rhombohedral Bi2Se3 (space group R-3m), sheet, 1 layer
functional: PBEsol+D3(BJ)
energy of formation: -0.28 eV/atom

TiN (space group P63/mmc)
functional: PET-OMAD-S (machine-learned potential)
energy of formation: -1.88 eV/atom
experiment: TiN (cubic, Fm-3m): formation enthalpy -336.4 kJ/mol, or -1.743 eV/atom (298 K)

AsB₄N₂P (space group P3m1)
functional: SevenNet-0 (machine-learned potential)
remark: doubtful: it relaxed to a cell whose proportions differ from the given one's by over 8%
energy of formation: -0.18 eV/atom

Fe2P-type GePd₂
functional: DFT (PBEsol)
energy of formation: -0.58 eV/atom

Hf₃O₈Zr (space group C2/m)
functional: revPBE
remark: doubtful: it includes the strain energy of another functional's geometry
energy of formation: -3.29 eV/atom

CdO₄Zn₃ (space group Cm)
functional: PBE+D3
remark: doubtful: it includes the strain energy of another functional's geometry
energy of formation: -1.34 eV/atom

2H-S₂Ta, atomically thin sheet, 1 monolayer
functional: r2SCAN+D3(BJ)
energy of formation: -1.19 eV/atom

CsKF2 (space group P4/mmm)
functional: PET-MAD-S 1.6 (machine-learned potential)
energy of formation: -2.86 eV/atom

In₂STe (space group Pmn2₁)
functional: DFT (PBEsol)
energy of formation: -0.38 eV/atom

α-cristobalite O₂Si (space group P4₁2₁2)
functional: DFT (PBE)
remark: doubtful: it includes the strain energy of another functional's geometry
energy of formation: -2.79 eV/atom
experiment: formation enthalpy -909.5 kJ/mol (α-cristobalite, 298 K)

HfO2 (space group P42/nmc)
functional: DFT (PBEsol)
remark: doubtful: it includes the strain energy of another functional's geometry
energy of formation: -3.62 eV/atom
experiment: HfO2 (phase not stated): formation enthalpy -3.78 eV/atom

La₂O₇Zr₂ (space group Fd-3m)
functional: DFT (r2SCAN)
energy of formation: -3.80 eV/atom
experiment: formation enthalpy -4102 kJ/mol (powder, 298 K, high-temperature oxide melt drop solution calorimetry)